Calculated properties

formula  symmetry  system  observed  method  remark  result
delafossite AgTaN2  R-3m  -  -  r2SCAN meta-GGA  -  hole mass (harmonic mean over directions) 0.346 m_e
Cs3Cl2Br  No. 71  -3.6% [100] uniaxial strain  -  r2SCAN meta-GGA  doubtful  hole mass (harmonic mean over directions) 1.645 m_e
MgCd2ZnTe4  No. 6  pressure: 1.5 GPa  -  DFT (PBEsol)  -  hole mass (harmonic mean over directions) 0.230 m_e
Al5P2As3  No. 44  at the lattice parameters of Ga5P2As3  -  WC  -  hole mass (harmonic mean over directions) 0.310 m_e
K2CaH2Br2  No. 123  -  -  r2SCAN+D3(BJ)  doubtful  hole mass (harmonic mean over directions) 2.165 m_e
Al2AsP  R3m  -  -  DFT (PBEsol)  -  hole mass (harmonic mean over directions) 0.278 m_e; shear modulus (Hill average) 42.51 GPa; Young's modulus (Hill average) 108.2 GPa; elastic constant C11 144.3 GPa; elastic constant C12 51.19 GPa
SnGe4Si7  Cm  +2.25% uniaxial strain along [010]  -  DFT (PBE)  -  hole mass (harmonic mean over directions) 0.140 m_e; energy relative to the unstrained cell 4.489 meV/atom; uniaxial stress, positive in tension 2.800 GPa
zirconium titanate  No. 14  -  -  r2SCAN meta-GGA  -  hole mass (harmonic mean over directions) 2.550 m_e
γ-trisilicon tetranitride  No. 227  (001) in-plane biaxial strain of +1.5%  -  r2SCAN meta-GGA  doubtful  hole mass (harmonic mean over directions) 0.764 m_e
cristobalite-like germanium(IV) selenide  No. 122  -1.6% [100] uniaxial strain  -  DFT-LDA  -  hole mass (harmonic mean over directions) 0.362 m_e
stannic sulfide  No. 227  (001) in-plane biaxial strain of +0.75%  -  DFT (PBE)  doubtful  hole mass (harmonic mean over directions) 1.029 m_e
monoclinic ZrO2  P21/c  -2% biaxial strain in the (001) plane  -  DFT (PBEsol)  doubtful  hole mass (harmonic mean over directions) 3.354 m_e
cubic caesium lead bromide  -  -  CsPbBr3 (Pnma): hole mass = 0.24 m_e (single crystal, angle-resolved photoelectron spectroscopy)  PBE+D3  -  hole mass (harmonic mean over directions) 0.155 m_e
W2Mo2S7Se  Pm  -1.5% biaxial strain in the (001) plane  -  r2SCAN meta-GGA  -  hole mass (harmonic mean over directions) 0.757 m_e
molybdenum(IV) telluride  -  free-standing 2D crystal, +0.5% in-plane biaxial strain  -  MS2  -  hole mass (harmonic mean over directions) 0.664 m_e; energy relative to the unstrained cell 0.586 meV/atom; mean in-plane stress, positive in tension 0.547 N/m
scheelite strontium tungsten oxide  No. 88  +2.4% [001] uniaxial strain  -  DFT (PBEsol)  -  hole mass (harmonic mean over directions) 2.404 m_e; energy relative to the unstrained cell 1.855 meV/atom; uniaxial stress, positive in tension 1.915 GPa
ScGaBN3  No. 164  -  -  LAK  -  hole mass (harmonic mean over directions) 1.130 m_e
lead zirconate titanate 50/50  No. 99  (001) in-plane biaxial strain of +1.2%  -  DFT-LDA  -  hole mass (harmonic mean over directions) 0.550 m_e
NaBiO2  No. 166  (10-10) in-plane biaxial strain of +4.5%  -  DFT (PBE)  doubtful  hole mass (harmonic mean over directions) 2.048 m_e
SnSiO4  No. 7  (001) in-plane biaxial strain of +2%  -  DFT-LDA  doubtful  hole mass (harmonic mean over directions) 4.329 m_e
GaAlB2N4  No. 38  +2% [100] uniaxial strain, lateral dimensions fixed  -  vdW-DF-cx  doubtful  hole mass (harmonic mean over directions) 0.679 m_e
titanium(IV) oxide  No. 29  at the lattice parameters of HfO2  unstrained TiO2 (anatase, I41/amd): hole mass = 0.8 m_e (298 K)  r2SCAN meta-GGA  -  hole mass (harmonic mean over directions) 1.286 m_e
BaCaZr2O6  No. 123  at the lattice parameters of BaSrZr2O6  -  r2SCAN meta-GGA  doubtful  hole mass (harmonic mean over directions) 1.315 m_e
In2Ga2AlN5  No. 20  +0.5% [010] uniaxial strain  -  TASK  -  hole mass (harmonic mean over directions) 0.402 m_e